Computed values

When AlCsO2 (Fd-3m) is measured, the volume is 16.60 Å³/atom (diffraction). Calculations on cubic AlCsO2 (space group Fd-3m) with r2SCAN0 yield an average volume per atom of 16.5 Å3/atom.
Calculations on orthorhombic CdHg3Se4 (space group Pmn21) with Boltzmann equation in r2SCAN+rVV10 yield a mean relative phonon linewidth at room temperature (BTE, r2SCAN) of 13.41 %.
With r2SCAN+rVV10, we obtain for tetragonal ZnHg3S4 (space group I-42m) a heat of formation of -0.39 eV atom⁻¹.
With r2SCAN+U, we obtain for GaCrTeO6 (space group P42nm) a heat of formation of -1.84 eV atom⁻¹.
Calculations on monoclinic GaBeCuSe3 (space group Cc) with DFT-r2SCAN yield an average volume per atom of 20.2 Å3/atom.
With DFT-r2SCAN, we obtain for the (30-31) surface plane of hexagonal GaCo3Ge2 (space group P6/mmm) a work function of 4.54 eV.
Calculations on cubic Ni2MgSb (space group Fm-3m) with derived from Eliashberg theory (on r2SCAN's linear response, with PBEsol's spin-orbit correction) yield a depairing current density Jd of the defect-free crystal of 12.95 MA/cm².
Calculations on rhombohedral InGd3O6 (space group R-3) with DFT-r2SCAN yield a K0 of 147 GPa.
Calculations on monoclinic Ti2Sc2O7 (space group C2/m) with evGW0 from r2SCAN yield an Eg^dir (evGW₀) of 6.68 eV.
With ensemble Monte Carlo (on r2SCAN's valleys corrected by HSE06), we obtain for rhombohedral GaGeTe (space group R-3m) a (v_peak − vd(2E_peak))/v_peak for electrons of 13 %, an electron vd,max of 0.56 10⁷ cm/s, a field E at which electron vd reaches 90% of v_max of 20 kV/cm, a Monte Carlo electron mobility along the field of 390 cm2/V·s, an average electron energy at 20 kV/cm of 0.088 eV and a mean electron velocity over the first 50 nm of travel (E = 20 kV/cm) of 0.51 10⁷ cm/s.
Calculations on LuPd2Si (space group Pnma) with DFT-r2SCAN yield a spin polarization P of the electric current (P < 0 for minority spin) of 0.00 %, a lowest Drude plasma frequency in any crystal direction of 2.20 eV, a ħω_p (largest principal component) of 3.31 eV, a resistivity × mean free path (ρλ) of 29.3 10⁻¹⁶ Ω m², a best-axis ρλ product of 19.3 10⁻¹⁶ Ω m² and a product of bulk resistivity and mean free path along the least favourable axis of 43.4 10⁻¹⁶ Ω m².
With DFT-r2SCAN, we obtain for orthorhombic Zn2AsN3 (space group Cmc21) a heat of formation of -0.10 eV atom⁻¹.